compound & space group & system & theory & result & expt. \\
\hline
Cu2LiCsBr4 & #23 & +0.5% uniaxial strain along [100] & DFT (PBEsol) & calculated minimum direct energy gap 2.797 eV & - \\
GaRb4Br5 & #79 & - & rev-vdW-DF2 & calculated minimum direct energy gap 3.640 eV & - \\
In2AsSb & #31 & - & TASK & calculated minimum direct energy gap 0.218 eV & InAs0.50Sb0.50 (alloy, zinc blende, F-43m): band gap 0.11 eV (film, 5 K, magneto-infrared transmission) \\
TiAgYS4 & #74 & - & HISS & calculated minimum direct energy gap 1.167 eV & - \\
Zn2CdMgO4 & #65 & +0.75% shear strain between [010] and [001] & hybrid DFT (HSE06) & calculated minimum direct energy gap 2.522 eV; strain energy Es 0.110 meV per atom; σ_shear 0.451 GPa & - \\
InPOS3 & P1 & on the lattice of GaPOS3 & MS2 & calculated minimum direct energy gap 3.095 eV & - \\
HgCd4S2Se3 & R3m & - & hybrid DFT (HSE06) & calculated minimum direct energy gap 1.160 eV & - \\
alpha-BiB3O6 & C2 & - & DFT (r2SCAN) & calculated minimum direct energy gap 4.899 eV & - \\
SnZrTiS6 & #8 & -1.6% biaxial strain in the (001) plane & HSE06+D3(BJ) & calculated minimum direct energy gap 1.219 eV; strain energy Es 3.832 meV per atom; half-trace of the in-plane stress tensor (compression negative) -1.952 GPa & - \\
Cd5Se3Te2 & #44 & -1.6% biaxial strain in the (010) plane & DD-r2SCANH+SOC & calculated minimum direct energy gap 1.436 eV & CdSe0.6Te0.4 (hexagonal, P63mc): band gap 1.55 eV (film, optical absorption) \\
wolframite-type ScNbO4 & P2/c & - & r2SCAN+D3(BJ) & calculated minimum direct energy gap 4.083 eV & optical gap 4.8 eV (from a fit with excitons, not a Tauc plot, at room temperature, by diffuse reflectance, on a powder) \\
Ca2SnS3 & P-3m1 & - & hybrid DFT (HSE06) & calculated minimum direct energy gap 2.272 eV; reciprocal of the direction-averaged inverse hole effective mass 0.474 m₀ & - \\
hexagonal WSi2 & P6222 & +1% biaxial strain in the (10-10) plane & DFT (r2SCAN) & calculated minimum direct energy gap 0.772 eV & - \\
CdBeSe2 & #115 & +1% biaxial strain in the (001) plane, other dimensions held & DFT (PBEsol) & calculated minimum direct energy gap 1.414 eV & - \\
Al5AsSb4 & #160 & -1.6% biaxial strain in the (0001) plane & DFT (r2SCAN) & calculated minimum direct energy gap 0.881 eV & - \\
Sc2Sr3O5Se & #123 & - & hybrid DFT (HSE06) & calculated minimum direct energy gap 4.249 eV & - \\